Computed values

compound, space group, system, measured, method, remark, result
HfMn3Rh4, Im-3m, -, -, r2SCAN meta-GGA, -, shear modulus 87 GPa; Young's modulus 225 GPa
tungsten digermanide (WGe2), I4/mmm, (110) face, -, r2SCAN meta-GGA, -, surface energy 1.85 J/m2
VMnC, Pmn21, "double counting: fixed, bands: pbesol, kelvin: 600", -, "PBEsol+DMFT at 600 K with a fixed double counting, paramagnetic", -, "paramagnet's gap by DMFT 0.0 eV; mass enhancement by DMFT 1.70; electronic heat capacity coefficient γ by DMFT, per formula unit 13.7 mJ/(mol K²); paramagnet's largest lasting local moment along one axis by DMFT 0.86 μB; largest instantaneous local moment along one axis by DMFT 2.20 μB"
Ga2HfO3, P21/c, -, -, r2SCAN meta-GGA, -, formation energy -2.44 eV/atom
LaTh2As3Te, P212121, -, -, r²SCAN+rVV10, -, formation energy -1.58 eV/atom
Ba2Zn4Mn2As2Te5, I-4m2, -, -, HSE06 hybrid DFT, -, calculated least direct gap 0.80 eV; calculated band gap with spin-orbit coupling 0.67 eV
CuGaSn2O6, C2/m, no spin, -, r²SCAN+rVV10, -, calculated band gap 0.00 eV
ordered Mg0.75Cd0.25Te, P-43m, -, "Mg0.75Cd0.25Te (alloy, F-43m): band gap = 2.8 eV (film)", HSE06 hybrid DFT, -, calculated band gap 2.76 eV
Mg11V5O16, Pm, -, -, r²SCAN+U, -, formation energy -2.76 eV/atom
NaCdAs, P63mc, -, -, r2SCAN meta-GGA, -, relative energy of the half-Heusler form 6 meV per atom
PmScSiO5, P21/c, -, -, r2SCAN meta-GGA, 4f levels left out, calculated band gap 5.05 eV
Ti3C2 MXene, P63/mmc, -, -, r²SCAN+DMFT at 600 K with a fixed double counting, -, "magnetic ions' share of the states at the poorer edge of the gap by DMFT, taken as 0 if there is no gap or a wide band sets it 0.00 %"